Computed values

Q: What does PET-OMat-S (machine-learned potential) give for GeSiCSn (P3m1, #156)?
A: The mean atomic volume is 18.4 Å3/atom.

Q: What does PBE+U give for MgZn3O4 (Pmm2)?
A: The mean atomic volume is 11.5 Å3/atom.

Q: What does SevenNet-l3i5 (machine-learned potential) give for cubic PbTiO$_3$ (Pm$\bar{3}$m, #221)?
A: The mean atomic volume is 12.5 Å3/atom.
Measurements on PbTiO3 (P4mm) find a volume of 12.62 Å³/atom (298 K, diffraction).

Task: estimate the r2SCAN result for PbSn$_4$Se$_5$ (I4/mmm, #139) (+1.2% biaxial strain in the (001) plane).
Answer: mean atomic volume 28.3 Å3/atom

Task: estimate the PET-OMAD-S (machine-learned potential) result for GaAlAsSb (P3m1, #156) (-0.8% uniaxial strain along [0001]).
Answer: mean atomic volume 25.5 Å3/atom

Task: estimate the CHGNet 0.3.0 (machine-learned potential) result for hcp Hf (P6$_3$/mmc, #194).
Answer: mean atomic volume 22.4 Å3/atom
As measured, Hf (P63/mmc) has a volume of 22.35 Å³/atom (diffraction).

Task: estimate the PBE result for Au$_4$NiIn$_2$Sn (Pmm2, #25).
Answer: mean atomic volume 20.2 Å3/atom

Task: estimate the PBEsol result for B-Nb2O5 (C2/c) (-1.6% uniaxial strain along [010]).
Answer: mean atomic volume 11.9 Å3/atom
In the lab, unstrained Nb2O5 (C2/c) shows a volume of 11.91 Å³/atom (diffraction).

Q: What does PBE+D3(BJ) give for Mo$_2$Se$_3$Te (P3m1, #156) (-1% biaxial strain in the (0001) plane)?
A: The mean atomic volume is 20.4 Å3/atom.

Q: What does r2SCAN give for Sc$_3$InN$_4$ (Pm$\bar{3}$m, #221) (at 20 GPa)?
A: The mean atomic volume is 10.8 Å3/atom.

Q: What does PBEsol give for Mo$_2$Rh (Fm$\bar{3}$m, #225)?
A: The mean atomic volume is 17.3 Å3/atom.

Q: What does SevenNet-0 (machine-learned potential) give for TiMoN$_2$ (R$\bar{3}$m, #166)?
A: The mean atomic volume is 9.6 Å3/atom.

Q: What does PBE give for CsPbBrCl$_2$ perovskite (P4/mmm, #123) (+0.75% uniaxial strain along [001])?
A: The mean atomic volume is 39.8 Å3/atom.

Q: What does PET-OMat-S (machine-learned potential) give for CoPt$_2$Ni (Cmmm, #65) (remark: not the ground state)?
A: The mean atomic volume is 13.4 Å3/atom.

Task: estimate the PBEsol result for PtNi3Si4 (Cmmm).
Answer: mean atomic volume 11.8 Å3/atom

Task: estimate the r2SCAN result for antiperovskite Mn$_3$PdN (Pm$\bar{3}$m, #221) (remark: not the ground state; doubtful).
Answer: mean atomic volume 12.8 Å3/atom
In experiments on it, the volume is 12.60 Å³/atom (diffraction).

Task: estimate the LDA result for Pb5S4Se (C2/m) (+1.5% biaxial strain in the (001) plane).
Answer: mean atomic volume 26.0 Å3/atom

Task: estimate the vdW-DF result for CrMnP$_2$S$_6$ (C2, #5).
Answer: mean atomic volume 21.5 Å3/atom

Task: estimate the PBE+U result for Gd2Mn3Ru (Ama2).
Answer: mean atomic volume 18.0 Å3/atom

Task: estimate the SevenNet-l3i5 (machine-learned potential) result for Pb$_3$F$_5$I (Cmc2$_1$, #36) (at 4.5 GPa).
Answer: mean atomic volume 18.6 Å3/atom

Q: What does PBEsol give for Sn$_5$Si (P3m1, #156)?
A: The mean atomic volume is 32.0 Å3/atom.

Task: estimate the PET-OMAD-S (machine-learned potential) result for Ta$_2$O$_5$ (Cmmm, #65) (-2% uniaxial strain along [010]).
Answer: mean atomic volume 13.7 Å3/atom
Experimentally, unstrained Ta2O5 (Pmmm) has a volume of 12.73 Å³/atom (diffraction).

Q: What does PBE+D3 give for AlBAs$_2$ (P3m1, #156)?
A: The mean atomic volume is 18.4 Å3/atom.

Q: What does PBE+U give for AgSbHf$_2$O$_6$ (R3, #146)?
A: The mean atomic volume is 16.0 Å3/atom.

Q: What does PBEsol give for Ca$_3$In$_2$As$_4$ (Pnnm, #58) (-3% biaxial strain in the (010) plane)?
A: The mean atomic volume is 24.1 Å3/atom.

Task: estimate the PBEsol+D3(BJ) result for Cs$_2$Te (P6$_3$/mmc, #194).
Answer: mean atomic volume 42.4 Å3/atom

Task: estimate the PET-OMat-S+D3(BJ) (machine-learned potential) result for Zn$_2$Ga$_2$S$_5$ (P$\bar{3}$m1, #164).
Answer: mean atomic volume 17.5 Å3/atom

Q: What does PET-OMat-S (machine-learned potential) give for Co$_4$HfZrSi$_4$ (Cmmm, #65)?
A: The mean atomic volume is 13.5 Å3/atom.

Task: estimate the PBEsol result for VCo2Al (Fm-3m).
Answer: mean atomic volume 11.5 Å3/atom

Task: estimate the MACE-MPA-0 (machine-learned potential) result for Pb$_3$Ti$_2$SnO$_9$ (P4/mmm, #123) (at 3 GPa).
Answer: mean atomic volume 12.8 Å3/atom

Q: What does PBEsol give for ZrTi$_2$MoN$_4$ (P4/mmm, #123)?
A: The mean atomic volume is 10.2 Å3/atom.

Task: estimate the r²SCAN+rVV10 result for GeBi$_3$SbS$_7$ (P3m1, #156).
Answer: mean atomic volume 24.7 Å3/atom